DFT results

r2SCAN predicts that Hg3Te2Se [Cc] has an incompressibility of 43 GPa. r²SCAN+rVV10 gives Cu_i in Zn3Te2Se [Cc] (remark: may include the filling of a band) a Cu binding energy (one added atom) of -2.49 eV. PBEsol gives tetragonal WSi2 [I4/mmm] a cell volume per atom of 13.4 Å³/atom. Experiment gives it a volume of 13.48 Å³/atom (diffraction). r²SCAN+rVV10 gives MgCuAl3 [Pnma] a shear modulus G of 47 GPa and a Young's modulus (Y) of 118 GPa. r²SCAN+U+rVV10 gives Mn7As10O18Cl8 [P-1] (remark: the magnetic order is undecided) a maximum on-site magnetic moment of 4.27 Bohr magnetons. r²SCAN+rVV10 gives CoCd3In8Sn4As16 [I-4m2] a calculated energy gap of 0.25 eV. r2SCAN gives LaMnSi (001) [P4/nmm] a surface energy of 0.62 J/m^2. r²SCAN+U predicts that LiCoAsO4 [Pnma] has an incompressibility of 93 GPa. r2SCAN predicts that Cr7Se8 [C2/m] has a Wulff shape elongation of 1.03, an equilibrium crystal shape (ECS) flatness of 1.03, a relative area of the most exposed facet family in the Wulff construction of 32 %, an area-weighted mean surface energy from the Wulff construction of 0.57 J/m^2 and a formation energy of a 5 nm nanoparticle of -0.670 eV atom⁻¹. r²SCAN+rVV10 predicts that ordered CdTe0.8S0.2 [R3m] has an ionisation energy of a hydrogen-like donor of 13.9 meV, an effective donor Bohr radius aD of 48.7 Å and a static dielectric constant for point-charge screening of 10.7. r2SCAN predicts that v_Si⁰ in benitoite-type BaSi4O9 has a net magnetic moment of the vacancy supercell relative to the pristine supercell of 0.00 Bohr magnetons. r²SCAN+rVV10 predicts that Ba2PbBi2 [Immm] has a cell volume per atom of 38.6 Å³/atom. r2SCAN gives the (110) surface of Sr3Zr4V(AsO4)8 [C2] (remark: may be polar) a surface energy of 0.64 J/m^2. r²SCAN+rVV10 gives ordered BeTe0.5Se0.5 [I-42d] a shear modulus G of 49 GPa and a Young's modulus (Y) of 120 GPa. LDA gives chromium aluminium carbide MAX phase (10-12) (no spin) a surface energy of 2.78 J/m^2. r²SCAN, against HSE06's band edges predicts that Cr_Al in BaAlBO4 [Cm] has a position of the defect's donor level below E_CBM of 2.82 eV, an acceptor charge transition level referenced to the VBM of 4.13 eV and a trap depth of the deepest defect level, relative to the nearest band edge of 2.82 eV. r²SCAN+rVV10 predicts that BaHo2Te4 [Pnma] (remark: 4f moments left out) has a net magnetization of 0.00 μB per atom. r2SCAN gives v_Pd⁰ in Ca2Pd3Ge [R-3m] (Pd-rich) a formation energy E_f of 1.79 eV. r2SCAN gives Mg3Te2Se [Cc] a net magnetization of 0.00 μB per atom. r2SCAN predicts that Fe4Al3Si (001) [P4/mmm] has a surface energy of 2.34 J/m^2. the study of a defect in DD-RSH-CAM (with r²SCAN+rVV10's lattice and size correction) gives Fe_Cd in hexagonal cadmium monosulfide a donor ionisation energy EC − ED calculated with DD-RSH-CAM of 1.88 eV and a deepest defect level from the nearest band edge (DD-RSH-CAM) of 0.94 eV. r2SCAN predicts that Sc2ZrCo (210) [Pnma] (no spin) has a workfunction of 3.21 eV. vdW-DF-cx gives SnGe4Te4Se [R3m] a net magnetization of 0.00 μB per atom. r2SCAN predicts that Fe3Rh4Ge [P4/mmm] has a cell volume per atom of 13.3 Å³/atom.